MS1 predicts that the (110) surface of Y2HfN3 (space group I4/mmm) (9.5 Å film) has a density of states within about 0.2 eV of the Fermi energy of 0.196 states/eV per atom.

r2SCAN predicts that Mn replacing Co (Mn_Co) (site 1 of 3) in Ru2RhCo3Al6 (space group No. 1) (site fraction 1/9) (remark: doubtful: the cells may be in different spin or electronic states, so their differences needn't come from the stated change) has a volumetric strain based on volume per atom of 1.623 %.

PET-MAD-S 1.6 (machine-learned potential) gives a Ba6Mg2In(1 0 0) slab (space group No. 69) (t_film = 12.1 Å) a specific surface energy of 0.4 J m⁻².

HSE06 gives O replacing N (O_N) (next to 1 Li, 1 Nb and 4 Sc) in LiSc2NbN4 (space group No. 42) (site fraction 1/16) a calculated electronic gap between occupied and empty levels of 0.000 eV.

r2SCAN predicts that Pb replacing In (Pb_In) in InAl5Sb6 (space group No. 156) (site fraction 1/4) has a substitution energy E_sub of 1.3 eV.

Experiment gives CsTbS2 (R-3m) a = 4.102, c = 24.004 Å. PBEsol gives CsTbS2 (space group No. 166) an a-axis lattice constant of 4.057 Å, a lattice parameter c of 23.75 Å, a ρ of 5.240 g cm⁻³, a mean nearest-neighbour distance of 2.924 Å and a shortest interatomic distance of 2.755 Å.

mBEEF gives a neutral In vacancy (site 3 of 5) in In5GaP4Sb2 (space group P3m1) (36-atom cell) (remark: doubtful) a total magnetic moment per cell of 0.333 μ_B and a largest local magnetic moment (spin contribution) of 0.030 μ_B.

OFR2 gives Y2OBr2 (space group No. 12) (remark: doubtful: it includes the strain energy of another functional's geometry) a formation energy of -2.5 eV atom⁻¹.

HSE12s predicts that Sc2CrC2 (space group No. 12) has a density of states within about 0.4 eV of the Fermi energy of 0.429 states/eV per atom.

HSE12s gives a scheelite lutetium orthovanadate(1 0 1) slab (t_film = 13.5 Å) (remark: doubtful: it includes the strain energy of another functional's geometry) a specific surface energy of 1.0 J m⁻².

N12-SX predicts that an Ag2ClBr(1 0 0) slab (space group No. 42) (t_film = 5.6 Å) has a calculated minimum direct band gap of 3.006 eV.

r2SCAN predicts that Y replacing Ti (Y_Ti) in antiperovskite Ti3InN (site fraction 1/24) has a mean dopant–neighbour distance over the 2 closest atoms of 2.312 Å and a volumetric strain based on volume per atom of 2.721 %.

r²SCAN+SOC predicts that a Mg3Sc4Hf(1 1 0) slab (space group No. 123) (t_film = 11.4 Å) has a density of states within about 0.2 eV of the Fermi energy of 1.216 states/eV per atom.

HSE06 predicts that a neutral Mg-on-Sn antisite (site 1 of 2) in CsRbMgSn (space group Amm2) (32-atom cell) (remark: doubtful) has a calculated max. energy gap near EF of 0.217 eV and a calculated electronic gap between occupied and empty levels of 0.217 eV.

HSE06 gives Zr replacing Ti (Zr_Ti) (site 1 of 2) in Cu2Ti3O8 (space group No. 12) (site fraction 1/6) (remark: not the ground state; doubtful: it includes the strain energy of another functional's geometry) a substitution energy E_sub of -0.3 eV.

r²SCAN+SOC gives a neutral Si-on-Ge antisite (Si_Ge) (next to 3 Ge, 2 Si, 2 Ti and 3 V) in Ti3VGe4Si4 (space group No. 5) (36-site supercell) a density of states within about 0.4 eV of the Fermi energy of 0.325 states/eV per atom.